Calculated properties

| crystal | symmetry | case | measured | theory | remark | result |
|---|---|---|---|---|---|---|
| HgHfN₂ | P3m1 | - | - | SCAN+rVV10 | - | hole effective mass (harmonic mean over directions) 0.269 m_e |
| GaVO₄ | Pnc2 | - | - | PBEsol+DMFT | - | largest persistent d-electron local moment in the paramagnet 0.000 μB; max. instantaneous d moment 1.454 μB |
| La₂YBiO₄Te₂ | Amm2 | -3% uniaxial strain along [010], other dimensions held | - | PBEsol | - | calculated E_gap 1.1 eV |
| ZrNbAg₁₂Sb₂ | I4/mmm | - | - | PBEsol | - | elastic tensor component C33 134.3 GPa; elastic tensor component C44 39.84 GPa; Hill-averaged Poisson ratio 0.407 |
| Na₅AuCl₄ | C2/m | - | - | PBEsol | doubtful | hole effective mass (harmonic mean over directions) 0.942 m_e |
| Nb₄Ta₃Mo₂ | P3̄m1 | at 2 GPa | - | PBEsol | - | calculated E_gap 0.0 eV |
| C4H12F4O2S2Sn2 | P-1 | at 4.5 GPa | - | r²SCAN+D3(BJ) | - | longest S–X distance (X = first-shell neighbor) 1.536 Å; volume change -18.47 % |
| CrPt | Pmma | on the lattice of VPt | - | TM | - | mean density of states in a window of roughly ±0.2 eV centred on EF 0.893 states/eV per atom; ⟨vF⟩ 2.845 10⁵ m/s |
| BaPdP | P6₃/mmc | - | - | MACE-MPA-0 (machine-learned potential) | - | formation enthalpy -0.9 eV per atom |
| TiZnCd2 | P4/mmm | - | - | r²SCAN | - | average volume per atom 18 Å^3/atom |
| Te | P3₁21 | +2.4% uniaxial strain along [0001] | unstrained Te (P3121): volume 34.00 Å³/atom (diffraction) | BLYP | - | average volume per atom 41 Å^3/atom |
| In₃GaTeSe₂S | P2/m | +0.75% shear strain between [100] and [010] | - | M06-SX | - | calculated minimum vertical band gap 1.332 eV |
| Rh₄Cu₂In₂BC | I4/mmm | +4.5% shear strain between [110] and [001] | - | HSE06 | - | calculated E_gap 0.0 eV |
| Co2Pt2Ni3Al7 | P4/mmm | - | - | MACE-MPA-0 (machine-learned potential) | - | Hill shear modulus 64.66 GPa; Young's modulus (Voigt–Reuss–Hill average) 173.8 GPa; elastic tensor component C11 242.0 GPa; elastic tensor component C12 146.9 GPa; elastic tensor component C13 170.9 GPa; elastic tensor component C33 214.1 GPa |
| Ba2ScN4 | I4/mmm | - | - | SevenNet-l3i5 (machine-learned potential) | - | formation enthalpy -0.1 eV per atom |
| Hf₄TiMo | Amm2 | at 4 GPa | - | PBEsol+DMFT | - | largest persistent d-electron local moment in the paramagnet 0.273 μB; max. instantaneous d moment 1.695 μB; QP mass enhancement 1.094 |